Calculated properties

* high-pressure orthorhombic iron tetraphosphide: HSE06 with spin-orbit coupling share of the conduction edge's spins on one axis in HSE06 100 %, spin splitting at the conduction edge in HSE06 36 meV, band gap with spin-orbit coupling in HSE06 1.80 eV, share of the valence edge's spins on one axis in HSE06 70 %, spin splitting at the valence edge in HSE06 0.000 meV, linear coefficient of the valence edge's spin splitting in HSE06 0.05 eV Å [experiment: FeP4 (monoclinic, P21/c): band gap 0.32 eV (300 K, thermal gap, twice the resistivity activation energy, resistivity vs temperature)]
* monoclinic SnHgCu2Se2S2 (C2): HSE06 with spin-orbit coupling share of the conduction edge's spins on one axis in HSE06 68 %, spin splitting at the conduction edge in HSE06 1 meV, band gap with spin-orbit coupling in HSE06 0.41 eV, share of the valence edge's spins on one axis in HSE06 99 %, spin splitting at the valence edge in HSE06 27 meV, split-off energy of the valence edge in HSE06 0.106 eV
* sulvanite Cu3NbSe4 (P-43m): HSE06 with spin-orbit coupling share of the conduction edge's spins on one axis in HSE06 50 %, spin splitting at the conduction edge in HSE06 0.000 meV, band gap with spin-orbit coupling in HSE06 2.16 eV, spin splitting at the valence edge in HSE06 0.000 meV, split-off energy of the valence edge in HSE06 0.108 eV, linear coefficient of the conduction edge's spin splitting in HSE06 0.09 eV Å [experiment: band gap 2.14 eV (powder, optical absorption)]
* monoclinic Tl3S2 (Pm): HSE06 with spin-orbit coupling share of the conduction edge's spins on one axis in HSE06 65 %, spin splitting at the conduction edge in HSE06 36 meV, band gap with spin-orbit coupling in HSE06 0.40 eV, spin splitting at the valence edge in HSE06 79 meV, linear coefficient of the conduction edge's spin splitting in HSE06 0.50 eV Å, overall share of the conduction edge's spins on one axis in HSE06 65 %